GGA-PBEsol gives tetragonal Ag₂CoCuN₂Pb₄ (#139) a formation enthalpy of 0.31 eV/atom.

HSE06 predicts that triclinic Ba₄GeS₇SeSn (#1) has an average electron effective mass of 0.51 m0.

GGA-PBEsol gives monoclinic Ag₄NiSn (#12) an elastic Debye temperature θD of 198.4 K.

r²SCAN predicts that hexagonal Al₃PtSn₂Y₃ (#189) has a ρab (phonon-limited, 300 K) of 50.45 uOhm cm, a phonon-limited resistivity along the c axis at room temperature of 77.47 uOhm cm, a λ of 0.605 and an electron mean free path at room temperature of 5.018 nm.

HSE06 gives Zr2CAs (R3m) (on the lattice of Ti2CAs) a computed band gap of 0.00 eV.

r²SCAN predicts that SnPbTi2O6 (P4mm) (remark: doubtful) has a computed minimum direct band gap of 2.457 eV.

DD-r2SCANH predicts that TiPtO4 (I41md) (on the lattice of SnPtO4) has a computed band gap of 1.85 eV.

HSE06 predicts that hexagonal InLuS₂ (#194) (on the lattice of ScInS2) has a computed band gap of 0.97 eV.

In experiments on PtSn (P63/mmc), the volume is 19.81 Å³/atom (diffraction). rSCAN predicts that NiAs-type PtSn (P63/mmc) has a V/N of 20.3 A^3/atom.

HISS+SOC gives tetragonal GaLiSe₂ (#122) a hole effective mass (harmonic mean over directions) of 0.446 m0, a G_Hill of 21.01 GPa, an E_Hill of 54.06 GPa, an elastic stiffness constant C11 of 60.92 GPa, an elastic stiffness constant C12 of 26.30 GPa and an elastic stiffness constant C13 of 36.67 GPa.

In experiments on GaP0.8As0.2 (alloy, F-43m), the smallest direct gap is 2.44 eV (polycrystal, 1e+17 carriers per cm³, 300 K, electroreflectance). HSEsol gives orthorhombic AsGa₅P₄ (#44) (on the lattice of Al5P4As) a computed minimum direct band gap of 2.186 eV.

r²SCAN predicts that tetragonal Pd₂TiZn (#139) (remark: doubtful) has a ρab (phonon-limited, 300 K) of 35.24 uOhm cm, a phonon-limited resistivity along the c axis at room temperature of 35.83 uOhm cm, a λ of 0.098 and an electron mean free path at room temperature of 23.71 nm.

r²SCAN gives monoclinic Cs₂GeH₆Si (#6) an average distance from the Cs site to its 9 nearest neighbors of 3.192 angstrom.

PET-OMat-S (machine-learned potential) gives Y3InN (Pm-3m) a G_Hill of 65.95 GPa, an E_Hill of 157.4 GPa, an elastic stiffness constant C11 of 174.3 GPa, an elastic stiffness constant C12 of 41.42 GPa, an elastic stiffness constant C44 of 65.63 GPa and a ν_VRH of 0.194.

PET-MAD-S 1.6 (machine-learned potential) gives monoclinic BaCu₂Sn₂ (#12) a formation enthalpy of -0.40 eV/atom.

r2SCAN+rVV10 gives MoPtS2Te2 (P3m1) a softest optical mode frequency at q = 0 (negative if unstable) of 27.27 1/cm.